First-principles data

| formula | space group | experimental value | functional | remark | result |
|---|---|---|---|---|---|
| LiCu3AlSbO6 | P6322 | - | HSE06 | - | calculated minimum direct band gap 2.46 eV; calculated band gap in the presence of spin-orbit coupling 2.42 eV |
| rhombohedral MgSn(CO3)2 | R-3 | - | HSE06 | - | calculated minimum direct band gap 5.03 eV; density ρ 3.79 g/cc; energy above the convex hull of competing phases 72 meV per atom |
| tetragonal BiAl2Se4 | P4/nnc | - | HSE06 | - | calculated minimum direct band gap 3.06 eV; calculated band gap in the presence of spin-orbit coupling 2.13 eV |
| rhombohedral NiHfW3O12 | R-3 | - | r²SCANh | - | calculated minimum direct band gap 4.63 eV; density ρ 5.22 g/cc; energy above the convex hull of competing phases 43 meV per atom |
| tetragonal AgPH2S | P41 | - | r²SCANh | - | calculated minimum direct band gap 2.70 eV; density ρ 3.16 g/cc; energy above the convex hull of competing phases 29 meV per atom |
| rhombohedral Ti3WSb2O12 | R-3c | - | HSE06 | - | calculated minimum direct band gap 4.06 eV; density ρ 4.76 g/cc |
| tetragonal AgCuHgGeS4 | I-4 | - | HSE06 | - | calculated minimum direct band gap 1.11 eV; density ρ 5.49 g/cc; energy above the convex hull of competing phases 11 meV per atom |
| OsIrSiP3 | Pm | - | r²SCAN | - | calculated minimum direct band gap 0.50 eV |
| H6Si4O5 | P321 | - | HSE06 | - | calculated minimum direct band gap 6.53 eV |
| cubic Ag3AsO4 | P-43n | band gap 1.55 eV (powder, diffuse reflectance), band gap 1.6 eV (powder) | HSE06 | - | calculated minimum direct band gap 1.39 eV; calculated band gap in the presence of spin-orbit coupling 1.23 eV |
| orthorhombic CaZr(PO4)2 | Pnma | - | HSE06 | - | calculated minimum direct band gap 6.36 eV |
| NaLiTlMgSbSe4 | R3m | - | r²SCAN | - | calculated minimum direct band gap 0.88 eV |
| La2Pd3O9 | I23 | - | HSE06 | - | calculated minimum direct band gap 2.92 eV |
| orthorhombic In2VO4(AsO4) | Pmc21 | - | HSE06 | - | calculated minimum direct band gap 4.43 eV |
| orthorhombic Sr3TaF11 | Fmmm | - | HSE06 | - | calculated minimum direct band gap 6.93 eV |
| tetragonal LaNdWO6 | I41cd | - | HSE06 | 4f levels left out | calculated minimum direct band gap 4.66 eV; calculated band gap in the presence of spin-orbit coupling 4.48 eV |